When Sb4Te4SeS3 (P1) is calculated with PBEsol, the bulk modulus B0 is 23 GPa.
We ran HISS on VRuCoSi3 (R3m) (+1% biaxial strain in the (0001) plane) and found that its volume per atom is 13.8 Å3/atom.
We ran r²SCAN on GaZn2CuTe4 (I-42m) (+1.6% (100) biaxial strain) and found that its volume per atom is 28.3 Å3/atom.
We ran r²SCAN+SOC on Ga3Cu2La (P6/mmm) and found that its calculated bandgap energy is 0.00 eV.
When ZnAgGaTe3 (Cm) is calculated with HSE06, the calculated min. direct gap is 0.938 eV.
When ScYCO (P63mc) is calculated with PBEsol (remark: without LO-TO splitting), the highest-frequency Γ mode without LO–TO splitting is 632 1/cm.
When Ca4AsSbO (I4mm) is calculated with PBEsol, the bulk modulus B0 is 54 GPa.
We ran PBE0 on Hg4ZnCaSe4Te2 (Cm) (at p = 4 GPa) and found that its calculated bandgap energy is 1.85 eV.
We ran OFR2 on Ag4BaAs2 (R-3m) and found that its volume per atom is 21.5 Å3/atom.
When epsilon-FeSi (P213) (+3% biaxial strain in the (001) plane) is calculated with HSE06, the calculated bandgap energy is 1.36 eV. Measurements on unstrained FeSi (cubic B20, P213) find a band gap of 0.07 eV (single crystal, infrared reflectivity).
We ran PBEsol on TiNbWAg (Pmmm) and found that its volume per atom is 16.3 Å3/atom.
When InAl3NP3 (Cm) is calculated with PBEsol, the maximum phonon frequency at Γ (simulation cell) is 675.6 1/cm and the energy of mixing ΔE_mix (reference states: In4NP3 and Al4NP3, both in space group Cm) is -26.82 meV per atom.
We ran HSE06 on ScMnNiPt (F-43m) (on the lattice of ScMnRhPt) and found that its mean density of states in a window of roughly ±0.2 eV centred on EF is 0.425 states/eV per atom, its spin polarisation of the electronic states near the Fermi level is 1.23 % and its maximum atom-resolved spin moment is 4.448 μ_B.
We ran PBEsol on PtRuTiHfSb2 (Cc) (+2.4% [010] uniaxial strain, lateral dimensions fixed) (remark: doubtful) and found that its average high-frequency dielectric constant is 18.87 and its direction-averaged n(0) is 4.344.
When SrPtGe3 (I4mm) (+1.2% uniaxial strain along [001]) is calculated with r²SCAN, the unit-cell edge length a is 4.495 angstrom, the cell parameter along the c axis is 10.23 angstrom, the crystallographic density Dx is 8.042 g/cm3, the average nearest-neighbor distance ⟨dNN⟩ is 2.666 angstrom, the distance from platinum to the closest atom in its first coordination shell is 2.487 angstrom and the longest Pt–X distance (X = first-shell neighbor) is 2.513 angstrom. When unstrained SrPtGe3 (BaNiSn3 type, I4mm) is measured, a = 4.486, c = 10.136 Å (powder, X-ray Rietveld refinement).
We ran LDA on Al6CuTi (Cmmm) and found that its mean density of states in a window of roughly ±0.2 eV centred on EF is 0.682 states/eV per atom.
When hafnium silicate (I41/amd) (-1% (110) biaxial strain) is calculated with HSE06, the εzz (z normal to the (110) plane) is 1.170 %.
We ran HSE06 on BiPb6Ca3Sb2 (C2/m) and found that its calculated bandgap energy is 0.00 eV.
We ran HSE06 on ZnMg4S3Se2 (R3m) (+1% (0001) biaxial strain) and found that its calculated min. direct gap is 3.232 eV.
When AuBa2As (R3m) is calculated with PET-OMat-S (machine-learned potential), the modulus of rigidity (Hill average) is 11.29 GPa, the Hill-averaged Young's modulus is 29.06 GPa, the ΔE (vs. Fm-3m phase) is 39.30 meV per atom, the Poisson's ratio from the Hill-averaged bulk and shear moduli is 0.286, the polycrystalline P-wave velocity is 2.561 km s⁻¹ and the transverse wave speed cT in a polycrystalline solid is 1.401 km s⁻¹.
When CsCl-type nickel monoaluminide (-1% uniaxial strain parallel to [110]) is calculated with optB88-vdW (remark: without LO-TO splitting), the highest-frequency Γ mode without LO–TO splitting is 292 1/cm.
When Ga9NAs8 (P31m) is calculated with HSE03, the calculated min. direct gap is 0.231 eV.
We ran r²SCAN on BiAgSBr2 (Cmcm) and found that its volume per atom is 26.5 Å3/atom.
We ran PBEsol on Rh2PtCoAl4 (R-3m) and found that its C13 is 126.1 GPa, its C33 is 353.3 GPa, its C44 is 48.90 GPa, its maximum atom-resolved spin moment is 0.613 μ_B, its Poisson's ratio from the Hill-averaged bulk and shear moduli is 0.371 and its polycrystalline P-wave velocity is 5.532 km s⁻¹.